## NaLi3Te2 (Pn-3m)
DFT (PBEsol) results
double refraction (ne − no): 0.000

## B2 PdCu (Pm-3m), +2% uniaxial strain along [110], other dimensions held
r2SCAN meta-GGA results
remark: doubtful
electronic DOS in a window of about ±0.2 eV centered on the Fermi energy: 0.576 states/eV per atom

## B2 GaCo
DFT (PBEsol) results
resistivity ρ at 300 K: 7.5 μΩ-cm

## B2NP (Amm2), -4.5% uniaxial strain along [100]
PBE+D3 results
volume per atom: 10.4 Å³ per atom

## rock-salt SrSe (Fm-3m), +1.5% uniaxial strain along [001], other dimensions held
DFT (PBEsol) results
remark: doubtful
electron effective mass m*: 0.38 m_e

## NiSi2 (Fm-3m), at 6 GPa
DFT (PBEsol) results
electronic DOS in a window of about ±0.2 eV centered on the Fermi energy: 0.290 states/eV per atom
mean carrier speed at the Fermi energy: 6.350 10⁵ m/s
Drude plasma energy ħω_p averaged over directions: 5.381 eV
(ρλ)_avg over directions: 13.28 10⁻¹⁶ Ω m²
observed: NiSi2 (Fm-3m) at ambient pressure: plasma energy = 4.6 eV

## LuAuGe (P63mc), at 8 GPa
r2SCAN meta-GGA results
remark: doubtful
electronic DOS in a window of about ±0.2 eV centered on the Fermi energy: 0.106 states/eV per atom

## rutile tin dioxide (P4_2/mnm)
DFT (PBE) results
directional harmonic mean hole mass ⟨1/mh*⟩⁻¹: 1.410 m_e

## PbSb2O6-type SrSb2O6 (P-31m)
DFT-LDA results
directional harmonic mean hole mass ⟨1/mh*⟩⁻¹: 3.569 m_e

## KI (Fm-3m)
r2SCAN+rVV10 results
volume per atom: 43.1 Å³ per atom
observed: volume = 44.09 Å³/atom (diffraction)

## WHfN (P3m1)
DFT (PBEsol) results
formation enthalpy: -0.78 eV atom⁻¹

## ZB indium phosphide
GW (G0W0@PBE) results
theoretical direct gap Eg,dir: 1.280 eV
observed: band gap = 1.34 eV (zinc blende, 300 K)

## AlB2As3 (I-4m2)
PET-MAD-S 1.6 (machine-learned potential) results
Voigt–Reuss–Hill shear modulus: 77.25 GPa
E_VRH: 183.8 GPa
elastic modulus C11: 198.2 GPa
elastic modulus C12: 27.38 GPa
elastic modulus C13: 60.27 GPa
elastic modulus C33: 200.2 GPa

## rock-salt rubidium fluoride
DFT (PBEsol) results
K0: 29 GPa
observed: bulk modulus = 28 GPa (adiabatic)

## Mg3ZnO4 (Cm)
DFT (PBE) results
mixing energy relative to ZnO and MgO in the P63mc structure: -4.769 meV atom⁻¹

## Pd2LaAs2 (I4/mmm)
DFT (PBE) results
theoretical band gap: 0.00 eV
observed: band gap = 0 eV (ThCr2Si2 type, collapsed tetragonal, a metal, no gap)